Computed values

compound  space group  system  experiment  theory  remark  result
PoO2  Fm-3m  -  density = 8.9 g/cm³ (cubic, 298 K)  r2SCAN+rVV10  -  mass per unit volume 9.95 g/cc; atomisation energy per atom 3.82 eV per atom
double perovskite Sr₂CoNbO₆ (311)  No. 225  NSP calculation  -  r2SCAN+U  may be polar  surface energy 2.13 J m-2
Ac4Be3O9  R32  -  -  HSE06  -  calculated band gap Eg 5.54 eV
Sc₆Al₄N₃  No. 123  neutral V(Al) center  -  r2SCAN  -  ΔM_tot per vacancy 0.40 μB
La₃GeN  No. 63  -  -  r2SCAN+rVV10  -  mass per unit volume 6.21 g/cc; energy relative to competing phases 75 meV per atom; atomisation energy per atom 5.34 eV per atom; electronic DOS g(EF) 0.34 per eV per atom
LiZrPd  No. 129  -  -  BEEF-vdW  -  average volume per atom 17.9 Å3/atom
Ca₂MnSnO₆ (11-2)  No. 14  -  -  r2SCAN+U  -  ionization potential 6.45 eV
La₈Sc₃Al₄HfO₂₄ (110)  No. 83  -  -  r2SCAN  -  surface energy 1.22 J m-2
Ba₃AlHO₄  No. 140  -  -  r2SCAN+rVV10  -  mass per unit volume 5.66 g/cc; energy relative to competing phases 22 meV per atom; atomisation energy per atom 5.42 eV per atom
RbLiO  No. 64  -  RbLiO (Pnma): volume = 17.11 Å³/atom (diffraction)  HSE06  -  average volume per atom 16.6 Å3/atom
BaMg₄Si₂ (221)  No. 136  -  -  r2SCAN  -  surface energy 0.70 J m-2
manganese aluminum (MnAl)  No. 12  (100) surface  -  r2SCAN  -  work function Φ 4.68 eV
Fe₃CrO₆  No. 119  -  -  r2SCAN+U  -  mass per unit volume 4.78 g/cc; energy relative to competing phases 52 meV per atom
Zr₂₁Si₆C₆N₂₂  No. 166  -  -  r2SCAN  -  G-modulus 179 GPa; elastic modulus 433 GPa
Ti₅Ge₂Ta₂N₁₀  No. 164  -  -  r2SCAN  -  calculated band gap Eg 0.00 eV
Mg₄Ir₇Si₆  No. 229  -  -  r2SCAN  -  G-modulus 91 GPa; elastic modulus 236 GPa